Calculated properties

## GeHfO4 (Cmmm), on the lattice of GeTiO4
DFT-PBE results
average distance from each atom to its closest neighbor: 1.897 Å
average of the 6 shortest interatomic distances from the Hf site: 2.019 Å

## cubic Sc2O3 (Ia-3)
DFT-PBE results
remark: doubtful
hole effective mass mh* harmonically averaged over directions: 1.655 m_0

## stishovite (SiO2)
PBE0 results
theoretical band-gap energy: 8.2 eV
lab value: optical gap = 8.75 eV (single crystal, 290 K, optical absorption threshold)

## LaBiAl2O6 (P4/mmm, tetragonal)
HSE06@PBE results
theoretical band-gap energy: 4.3 eV

## Co3PtPd8Ni4 (R3m), at 16 GPa
DFT-PBEsol results
mean atomic volume: 12 A^3/atom

## NbSeTe (P-6m2, hexagonal), 30% unlike-species pairs, P-6m2 ordering
PBE+D3(BJ) results
remark: doubtful
D(E) averaged from about 0.4 eV below to about 0.4 eV above EF: 0.821 states/eV per atom

## ordered Ge0.7Si0.3 (R3m, rhombohedral), (10-10) in-plane biaxial strain of -0.8%
GFN1-xTB (tight binding) results
theoretical band-gap energy: 0.2 eV

## TiNbAlC (P-3m1, trigonal)
DFT-PBEsol results
remark: doubtful: the k-mesh, or the interpolation on it, may be too coarse
D(E) averaged from about 0.2 eV below to about 0.2 eV above EF: 0.301 states/eV per atom

## W2Mo2S3Se5 (P3m1, trigonal), (0001) in-plane biaxial strain of +1.5%
PBE+D3(BJ) results
hole effective mass mh* harmonically averaged over directions: 0.904 m_0
energy difference ΔE with respect to the unstrained lattice: 6.237 meV/atom
average of the two in-plane principal stresses (tension taken as positive): 3.606 GPa

## CoCuAl4O8 (F-43m, cubic)
RPBE results
largest atomic spin magnetic moment: 2.683 μ_B

## rock-salt LaAs (Fm-3m, cubic)
revPBE results
mean atomic volume: 30 A^3/atom
lab value: volume = 28.72 Å³/atom (diffraction)

## Pb2HfSnO6 (P4mm, tetragonal), (001) in-plane biaxial strain of -1%
DFT-PBEsol results
energy difference ΔE with respect to the unstrained lattice: 2.581 meV/atom
average of the two in-plane principal stresses (tension taken as positive): -2.729 GPa